{"compound": "ZrMn6AlIn3Sn2", "space_group": "P-6m2", "system": "spins alternating (10-11) planes", "method": "PBEsol", "V/N [Å^3/atom]": 16.3}
{"compound": "YGaF6", "space_group": "Fm-3m", "method": "LAK", "V/N [Å^3/atom]": 17.0}
{"compound": "CaLaLiIn", "space_group": "F-43m", "method": "r2SCAN", "V/N [Å^3/atom]": 29.6}
{"compound": "Li7Al", "space_group": "P-1", "method": "r2SCAN", "V/N [Å^3/atom]": 18.6}
{"compound": "VGe2", "space_group": "P6222", "method": "PET-OMAD-S (machine-learned potential)", "V/N [Å^3/atom]": 14.2}
{"compound": "In4SnSb2Se", "space_group": "Ama2", "method": "PET-OMAD-S (machine-learned potential)", "V/N [Å^3/atom]": 33.5}
{"compound": "La3Au3Sb4", "space_group": "I-43d", "method": "PBEsol", "V/N [Å^3/atom]": 25.5}
{"compound": "Pb4SbAsBr2", "space_group": "I-4m2", "method": "MS0", "V/N [Å^3/atom]": 32.5}
{"compound": "C10H6Se2", "space_group": "P-1", "method": "rVV10", "remark": "doubtful: the cell isn't fully relaxed", "V/N [Å^3/atom]": 11.6, "measured": "volume = 12.25 Å³/atom (298 K, diffraction)"}
{"compound": "Co2AgSn4", "space_group": "R-3m", "method": "PBEsol", "V/N [Å^3/atom]": 19.1}
{"compound": "B2 ruthenium aluminide", "system": "+1.6% biaxial strain in the (110) plane", "method": "LAK", "V/N [Å^3/atom]": 13.8, "measured": "unstrained RuAl (Pm-3m): volume = 13.39 Å³/atom (diffraction)"}
{"compound": "A15 V3Ni", "system": "-2% uniaxial strain along [111]", "method": "PET-OMAD-S (machine-learned potential)", "V/N [Å^3/atom]": 12.1}
{"compound": "Ca2Zn7Al", "space_group": "P-4m2", "method": "PBEsol", "V/N [Å^3/atom]": 18.2}
{"compound": "Ba2Li6In", "space_group": "P-3m1", "system": "-1.5% uniaxial strain along [0001]", "method": "r2SCAN+D3(BJ)-ATM", "V/N [Å^3/atom]": 28.5}
{"compound": "NbAu4", "space_group": "I4/mmm", "method": "AM05", "V/N [Å^3/atom]": 16.9}
{"compound": "RhNiZnGa", "space_group": "F-43m", "system": "+3.6% biaxial strain in the (110) plane", "method": "LDA", "V/N [Å^3/atom]": 12.6}
{"compound": "MgCd3O4", "space_group": "Pmmm", "system": "+3% biaxial strain in the (001) plane", "method": "HSE06", "V/N [Å^3/atom]": 12.8}
{"compound": "Ta2Rh2GaAl", "space_group": "P-6m2", "method": "MACE-MPA-0 (machine-learned potential)", "V/N [Å^3/atom]": 15.4}
{"compound": "Cu2ZnGeS3Te", "space_group": "Cm", "system": "P1 order with 50% unlike pairs", "method": "PET-OMat-S (machine-learned potential)", "V/N [Å^3/atom]": 21.0}
{"compound": "MnFeNi4Ga2", "space_group": "P4/mmm", "method": "r2SCAN", "V/N [Å^3/atom]": 11.8}
{"compound": "CaGd2Zn6", "space_group": "P6/mmm", "method": "PBEsol", "V/N [Å^3/atom]": 20.0}
{"compound": "Pt2Ge2SSe3", "space_group": "I4/mmm", "system": "at 4 GPa", "method": "PET-OMat-S (machine-learned potential)", "V/N [Å^3/atom]": 18.4}
{"compound": "Ta4Pd", "space_group": "I4/m", "system": "at 10 GPa", "method": "PET-OMat-S (machine-learned potential)", "V/N [Å^3/atom]": 16.9}
{"compound": "Ti6W5Al", "space_group": "Immm", "system": "+1.5% uniaxial strain along [100]", "method": "EAM (force field)", "V/N [Å^3/atom]": 16.9}